[GGA-PBEsol] trigonal ordered In0.375Al0.625N in P3m1, ε_[0001] = +3%, uniaxial: mean transverse strain = -0.695 %
[rVV10] trigonal Ge2SbScTe5 in P3m1, +2.4% (0001) biaxial strain: volume = 31.0 Å³ per atom
[GGA-PBE] orthorhombic lithium manganese(II) phosphate in Fdd2 (remark: not the ground state): magnetic moment = 0.71 μB per atom
[GGA-PBEsol] rock-salt strontium monotelluride in Fm-3m, ε_[111] = +2%, uniaxial: volume = 36.3 Å³ per atom
[vdW-DF-C09] monoclinic Ge5HfN8 in Pm (remark: doubtful): hole mass (harmonic mean over directions) = 1.414 m_e
[PET-OMAD-S (machine-learned potential)] Zn5Se4Te in I-4m2, +1.5% shear strain between [110] and [001]: energy relative to the unstrained cell = 0.620 meV/atom, shear stress = 0.556 GPa
[PET-OMAD-S (machine-learned potential)] Mg3Zn2CdS3Se3 in P31m: volume = 23.4 Å³ per atom
[GGA-PBEsol] monoclinic ordered Zn1.5Mg1.5N2 in P2/m: electron effective mass = 0.20 electron masses
[GGA-PBEsol] Sn5Si6 in C2/c, at 8 GPa: volume = 19.3 Å³ per atom
[HSE06@PBE] monoclinic Bi2BrCd2IS4 in Cm, +1.2% (001) biaxial strain: calculated band gap = 2.45 eV
[r²SCAN] tetragonal CaLa in P4/mmm: volume = 40.1 Å³ per atom
[GGA-PBE] trigonal BiGa2LuO6 in P-3m1: electron effective mass = 0.38 electron masses
[vdW-DF-C09] Sn3Ge4Si3 in Cm, +3% biaxial strain in the (11-20) plane, other dimensions held: calculated band gap = 0.00 eV
[RPBE] rock-salt lithium bromide in Fm-3m: volume = 22.1 Å³ per atom; vs observed: volume 20.81 Å³/atom (diffraction)
[GGA-PBE] tetragonal HfO2SSn in P4/mmm, P = 6 GPa: hole mass (harmonic mean over directions) = 0.125 m_e
[LDA] monoclinic S8Ti2VZr in P2/m (remark: doubtful: it includes the strain energy of another functional's geometry): formation energy = -1.40 eV per atom
[PBE+D3(BJ)] triclinic ordered BeI1.25Br0.75 in P1: hole mass (harmonic mean over directions) = 2.668 m_e
[PBE+D3(BJ)] rhombohedral arsenic: volume = 21.0 Å³ per atom; vs observed: volume 21.53 Å³/atom (diffraction)
[PBE0@PBE] trigonal Si5Sn in P3m1: calculated band gap = 1.27 eV
[GGA-PBE] RuFe2Ni in P4/mmm, at 20 GPa: magnetic moment = 1.22 μB per atom
[LAK] tetragonal ordered CeTe0.5S0.5 in P4/mmm, +1% (100) biaxial strain: mean Fermi velocity = 3.691 10⁵ m/s, largest spin moment on one atom = 1.124 μB
[PW91] Mn in Im-3m (remark: not the ground state): volume = 10.9 Å³ per atom; vs observed: Mn (I-43m): volume 12.21 Å³/atom (298 K, diffraction)
[PBE0] trigonal ordered In0.5Ga0.5As in P3m1 (remark: doubtful: the run may have ended in a false, metastable or unconverged electronic or spin state): calculated band gap = 0.00 eV; vs observed: In0.5Ga0.5As (alloy, F-43m): band gap 0.72 eV (polycrystal, 300 K, direct, n = 5e16 to 2.5e18 cm-3, photoconductivity)
[r²SCAN] ScTaO4 in P-4m2: calculated smallest direct gap = 3.297 eV